Formula; Space group; Case; experimental value; Functional; Result
rock-salt SrTe; Fm-3m; -; bulk modulus = 39.5 GPa (powder); DFT (PBE); bulk modulus B 32 GPa
cubic boron monophosphide; -; -4.5% biaxial strain parallel to (111), zero out-of-plane strain; BP (F-43m): smallest direct gap = 4.25 eV (film, photo- and electroreflectance); PBEsol+D3(BJ); theoretical lowest direct band-gap energy E_dir 2.748 eV
N2 Ta1 V1; No. 44; -; -; r2SCAN meta-GGA; lowest zone-center optical phonon frequency (negative if imaginary) 282.9 cm^-1
TiN (titanium mononitride); -; at a pressure of 3 GPa; -; r2SCAN meta-GGA; "λep 0.740; electron mean free path λ (300 K) 3.883 nm"
L11 PtCu; No. 166; at a pressure of 10 GPa; -; r2SCAN meta-GGA; "Fermi velocity averaged over the Fermi surface 8.297 10⁵ m/s; isotropically averaged Drude plasma energy 7.404 eV; in-plane Drude plasma frequency 8.286 eV; ρ × λ (directional average) 7.969 10⁻¹⁶ Ω m²; in-plane ρλ product 6.466 10⁻¹⁶ Ω m²; ρ0λ along c 14.89 10⁻¹⁶ Ω m²"
AlAs (aluminium arsenide); -; at a pressure of 3 GPa; AlAs (zincblende, F-43m) at ambient pressure: thermal conductivity = 0.91 W/(cm K) (300 K); DFT (PBEsol); "mean phonon thermal conductivity κph at a temperature of 300 K 76.47 W/mK; average κL at 300 K (isotopically pure) 76.47 W/mK"
LiPtAl2; Fm-3m; on the lattice of LiPtGa2; -; DFT-LDA; lowest zone-center optical phonon frequency (negative if imaginary) 188.9 cm^-1
B3 beryllium telluride; -; +1% strain along [111], no Poisson relaxation; unstrained BeTe (zinc blende, F-43m): smallest direct gap = 4.1 eV (300 K, optical reflection); HSE06 hybrid DFT; theoretical lowest direct band-gap energy E_dir 4.360 eV